Computed values

lanthanum dihydride (P-3m1) / r2SCAN+rVV10 / average volume per atom 15.8 Å³ per atom; vs experimental value: LaH2 (Fm-3m): volume 15.17 Å³/atom (diffraction)